{"compound": "Ga2PbZnBa", "space_group": "Imm2", "method": "DFT-r2SCAN", "DOS near EF (about ±0.2 eV) [states/eV per atom]": 0.301, "Hill-averaged shear modulus GH [GPa]": 23.45, "VRH Young's modulus [GPa]": 60.22, "Poisson's ratio νH in the Hill approximation": 0.284, "polycrystalline longitudinal elastic wave velocity vl [km s⁻¹]": 3.271, "aggregate shear-wave velocity VS [km s⁻¹]": 1.796}
{"compound": "Hg4Sr2Ba", "space_group": "Immm", "system": "-1.5% equibiaxial strain in (001)", "method": "DFT-PBEsol", "DOS near EF (about ±0.2 eV) [states/eV per atom]": 0.747, "strain energy per atom [meV/atom]": 1.812, "half-trace of the in-plane stress tensor (compression negative) [GPa]": -0.620}
{"compound": "InIr2Y", "space_group": "P6_3/mmc", "system": "under uniaxial strain of +3% in the [1-100] direction", "method": "MS-B86bl", "remark": "doubtful: the average over energy may be far from the value at the Fermi level itself, and can even change the other way", "DOS near EF (about ±0.2 eV) [states/eV per atom]": 1.029}
{"compound": "Al5NiCoRu3", "space_group": "P4mm", "system": "at 12 GPa", "method": "DFT-r2SCAN", "DOS near EF (about ±0.2 eV) [states/eV per atom]": 0.481}
{"compound": "Sn2Hg2SeTe3", "space_group": "C2/m", "method": "DFT-r2SCAN", "DOS near EF (about ±0.2 eV) [states/eV per atom]": 0.342}
{"compound": "PbRuBa2S6", "space_group": "P4/mmm", "method": "WC", "DOS near EF (about ±0.2 eV) [states/eV per atom]": 0.617, "spin polarisation near the Fermi level [%]": -40.97, "largest local magnetic moment (spin contribution) [μ_B]": 1.772}
{"compound": "Sr2PtCd3Ga4", "space_group": "P-4m2", "system": "on the lattice of Sr2PtZn3Ga4", "method": "DFT-HSE06", "DOS near EF (about ±0.2 eV) [states/eV per atom]": 0.342}
{"compound": "Rh3Te2", "space_group": "R32", "method": "mBEEF", "DOS near EF (about ±0.2 eV) [states/eV per atom]": 0.568}
{"compound": "Tl3AuTi4", "space_group": "P4/mmm", "method": "DFT-r2SCAN", "DOS near EF (about ±0.2 eV) [states/eV per atom]": 0.832}
{"compound": "Al4NiPtRu2", "space_group": "P4mm", "method": "r2SCAN+rVV10", "DOS near EF (about ±0.2 eV) [states/eV per atom]": 0.367}
{"compound": "Co5Ga4Al", "space_group": "P4/mmm", "system": "+0.75% uniaxial strain along [110]", "method": "HSE12s+SOC", "remark": "doubtful: the cells may be in different spin or electronic states, so their differences needn't come from the stated change", "DOS near EF (about ±0.2 eV) [states/eV per atom]": 0.232}
{"compound": "InAl3PBi3", "space_group": "Pmm2", "system": "in the InGa3PBi3 lattice", "method": "SCAN+rVV10", "DOS near EF (about ±0.2 eV) [states/eV per atom]": 0.036}
{"compound": "MnCu2GeS4", "space_group": "I-42m", "system": "+2% equibiaxial strain in (001)", "method": "DFT-PBEsol", "DOS near EF (about ±0.2 eV) [states/eV per atom]": 0.104, "spin polarisation near the Fermi level [%]": 6.22, "largest local magnetic moment (spin contribution) [μ_B]": 3.989, "strain energy per atom [meV/atom]": 3.940, "half-trace of the in-plane stress tensor (compression negative) [GPa]": 1.775, "measured": "unstrained MnCu2GeS4 (Pmn21): ordered moment 4.3 μB (for Mn, neutron diffraction)"}
{"compound": "ZrTi2Mo", "space_group": "P4/mmm", "method": "DFT-r2SCAN", "DOS near EF (about ±0.2 eV) [states/eV per atom]": 1.524, "Fermi velocity averaged over the Fermi surface [10⁵ m/s]": 2.867}
{"compound": "Ti3SnC", "space_group": "Pm-3m", "method": "DFT-PBEsol", "DOS near EF (about ±0.2 eV) [states/eV per atom]": 1.091}
{"compound": "CoPt2Sc", "space_group": "P4/mmm", "method": "PBEsol+SOC", "DOS near EF (about ±0.2 eV) [states/eV per atom]": 0.906, "largest local magnetic moment (spin contribution) [μ_B]": 1.454, "maximum on-site orbital magnetic moment (absolute value) [μ_B]": 0.107}
{"compound": "NiGe (nickel germanide)", "space_group": "P4/mmm", "system": "in the NiSi lattice", "method": "DFT-PBEsol", "DOS near EF (about ±0.2 eV) [states/eV per atom]": 0.437, "Fermi velocity averaged over the Fermi surface [10⁵ m/s]": 6.151, "largest local magnetic moment (spin contribution) [μ_B]": 0.000}
{"compound": "Pb3PdSr", "space_group": "I4mm", "system": "in the SrPdSn3 lattice", "method": "DFT-HSE06", "remark": "doubtful", "DOS near EF (about ±0.2 eV) [states/eV per atom]": 0.249}
{"compound": "BaCo2Si", "space_group": "Pmmn", "method": "DFT-r2SCAN", "DOS near EF (about ±0.2 eV) [states/eV per atom]": 0.352, "spin polarisation near the Fermi level [%]": 13.10, "largest local magnetic moment (spin contribution) [μ_B]": 1.619}
{"compound": "YPd2P2", "space_group": "P4/nmm", "method": "OFR2", "DOS near EF (about ±0.2 eV) [states/eV per atom]": 0.283}
{"compound": "Ga3Co2Ta3", "space_group": "P-62m", "method": "TPSS", "DOS near EF (about ±0.2 eV) [states/eV per atom]": 0.862}
{"compound": "Mo5Cr3", "space_group": "Cmmm", "method": "DFT-PBEsol", "DOS near EF (about ±0.2 eV) [states/eV per atom]": 0.699}
{"compound": "BAl3AsSb3", "space_group": "P3m1", "method": "SCAN+rVV10", "DOS near EF (about ±0.2 eV) [states/eV per atom]": 0.080}
{"compound": "MoWNbTa", "space_group": "F-43m", "system": "ε = +2.25% along [001], all other strain components zero", "method": "DFT-PBEsol", "DOS near EF (about ±0.2 eV) [states/eV per atom]": 0.641, "Fermi velocity averaged over the Fermi surface [10⁵ m/s]": 7.404, "strain energy per atom [meV/atom]": 8.729, "longitudinal stress in uniaxial tension (+) or compression (−) [GPa]": 7.985}
{"compound": "Al4PtCo2", "space_group": "Imm2", "method": "DFT-PBEsol", "DOS near EF (about ±0.2 eV) [states/eV per atom]": 0.490}
{"compound": "hexagonal zirconium monoxide", "method": "DFT-HSE06", "DOS near EF (about ±0.2 eV) [states/eV per atom]": 0.018}
{"compound": "NbSnS2Se2", "space_group": "C2/m", "system": "+4.5% shear strain between [010] and [001]", "method": "r2SCAN-L", "DOS near EF (about ±0.2 eV) [states/eV per atom]": 0.445}
{"compound": "PtRhMo2", "space_group": "Cmmm", "method": "PBEsol+SOC", "DOS near EF (about ±0.2 eV) [states/eV per atom]": 0.748}
{"compound": "inverse Heusler Mn2CoGe", "space_group": "F-43m", "method": "PBEsol+SOC", "remark": "doubtful", "DOS near EF (about ±0.2 eV) [states/eV per atom]": 0.834, "largest local magnetic moment (spin contribution) [μ_B]": 2.650, "maximum on-site orbital magnetic moment (absolute value) [μ_B]": 0.027}
{"compound": "Cd3MgSe3Te", "space_group": "Pmm2", "system": "-0.5% equibiaxial strain in (001)", "method": "DFT-r2SCAN", "remark": "doubtful: the average over energy may be far from the value at the Fermi level itself, and can even change the other way", "DOS near EF (about ±0.2 eV) [states/eV per atom]": 0.096}
{"compound": "Nb3TaB4", "space_group": "Pm-3m", "system": "under uniaxial strain of +0.8% in the [110] direction", "method": "DFT (LDA)", "DOS near EF (about ±0.2 eV) [states/eV per atom]": 0.219}
{"compound": "Ag5Ca4Sr", "space_group": "P4/mmm", "system": "-0.5% equibiaxial strain in (001)", "method": "DFT-PBEsol", "DOS near EF (about ±0.2 eV) [states/eV per atom]": 0.692, "strain energy per atom [meV/atom]": 0.336, "half-trace of the in-plane stress tensor (compression negative) [GPa]": -0.388}